{"formula": "lanthanum yttrium oxide (001) on an indium arsenide (110) substrate", "xc": "r2SCAN+rVV10 with HSE06 band edges", "valence offset (film less substrate) [eV]": -2.15, "conduction offset (film less substrate) [eV]": 3.92}
{"formula": "wurtzite CdTe", "sg": "P63mc", "measured": "CdTe (P63mc): band gap = 1.47 eV (film, UV-Vis absorption)", "xc": "HSE06", "calculated least direct gap [eV]": 1.61, "calculated band gap with spin-orbit coupling [eV]": 1.31}
{"formula": "AuSn₄(001) grown on strontium(0001)", "xc": "r2SCAN+rVV10", "work of separation [J/m²]": 1.68, "shortest distance across [Å]": 3.19, "contact potential [eV]": 1.56}
{"formula": "hafnium monosilicide (001) grown on tetragonal lead titanate (100)", "xc": "r2SCAN+rVV10", "remark": "this method failed a lab check: work of separation", "work of separation [J/m²]": 1.90}
{"formula": "R32 Ni3S2(10-11) on Fm-3m TiN(100)", "xc": "r2SCAN+rVV10", "work of separation [J/m²]": 1.28, "shortest distance across [Å]": 1.88, "contact potential [eV]": 1.89}
{"formula": "titanium dioxide (100) [P4₂/mnm] on a sodium iodide (100) substrate", "xc": "r2SCAN+rVV10 with HSE06 band edges", "valence offset (film less substrate) [eV]": -1.67, "conduction offset (film less substrate) [eV]": -2.76}
{"formula": "thulium(101̄0) grown on praseodymium oxyiodide (001)", "xc": "r2SCAN+rVV10", "remark": "this method failed a lab check: work of separation", "work of separation [J/m²]": 0.383}
{"formula": "2L-WSe₂", "xc": "r2SCAN+rVV10", "normal stiffness [GPa/nm]": 70.7, "shear stiffness [GPa/nm]": 24.4, "gap between the layers' outermost nuclei [Å]": 3.26}
{"formula": "tantalum disulfide (0001) grown on strontium metasilicate (101̄)", "xc": "r2SCAN+rVV10", "shortest distance across [Å]": 1.68, "interface dipole [eV]": 0.955}
{"formula": "InAs/In0.6875Al0.3125As0.8125Sb0.1875 on InAs(001)", "xc": "HSE06+SOC", "electron barrier from the first layer into the second [eV]": 0.409, "hole barrier from the first layer into the second [eV]": -0.0450, "calculated first layer's gap [eV]": 0.300, "calculated second layer's gap [eV]": 0.664}
{"formula": "I4/mmm NbPd3(001) on Cm InGa3N4(010) [wurtzite (11-20)]", "xc": "r2SCAN+rVV10", "shortest distance across [Å]": 2.00, "interface dipole [eV]": 0.598}
{"formula": "film of copper germanide (001) on praseodymium oxysulfide (011̄1)", "xc": "r2SCAN+rVV10 with HSE06 band edges", "remark": "this method failed a lab check: a barrier's change between two metals on one substrate; 4f levels left out", "electron barrier [eV]": 1.73, "hole barrier [eV]": 2.15}